PbZr2SiO8 (space group #119)
functional: PBE0@PBE
calculated band gap Eg: 4.60 eV

AgAl (space group P-6m2)
functional: PET-MAD-S 1.6 (machine-learned potential)
lowest optical-branch frequency at the BZ center (negative for an imaginary mode): 116.5 1/cm

calcite-type GaBO3 (space group #167)
functional: LDA
remark: doubtful
hole effective mass mh* harmonically averaged over directions: 1.387 m_e

GeSi5 (space group #12)
functional: PET-OMAD-S (machine-learned potential)
average volume per atom: 20.4 A^3/atom

ZnTe
functional: revPBE+D3(BJ)
average volume per atom: 27.7 A^3/atom
observed: volume = 28.08 Å³/atom (diffraction)

SnGe2O6 (space group #5), lattice fixed to that of SnSi2O6
functional: HSE06@PBE
calculated band gap Eg: 4.34 eV

Ti2NbHfO8 (space group #47), (001) plane strained biaxially by +1%
functional: GGA-PBEsol
density of states within about 0.4 eV of the Fermi energy: 0.418 states/eV per atom
elastic strain energy: 3.643 meV per atom
mean biaxial stress (tension positive): 5.418 GPa

CoAl (space group #221), lattice fixed to that of TiCo
functional: r²SCAN
Debye temperature ΘD from the average sound velocity: 444.2 K
observed: unstrained CoAl (Pm-3m): Debye temperature = 630 K (calorimetric, adiabatic low-temperature calorimetry)

Ga2MnO4 (space group #227)
functional: WC
remark: not the ground state
largest single-site spin moment (m_max): 4.110 μB
observed: ordered moment = 3.6 μB (spinel, for Mn, Mn2+ on tetrahedral A sites, neutron diffraction)

wurtzite ZnO (space group P63mc)
functional: rigid-ion Morse (force field)
energy difference ΔE with respect to the P42/mnm phase: -23.69 meV per atom

Li3LaBi2 (space group P-3m1), +2% biaxial strain in the (0001) plane, other dimensions held
functional: PET-OMat-S (machine-learned potential)
remark: without LO-TO splitting
maximum zone-center phonon frequency (no LO-TO splitting): 314 1/cm

Fe3Mn (space group #187)
functional: GGA-PBE
remark: doubtful: it includes the strain energy of another functional's geometry
energy difference ΔE with respect to the Cmmm phase: -75.80 meV per atom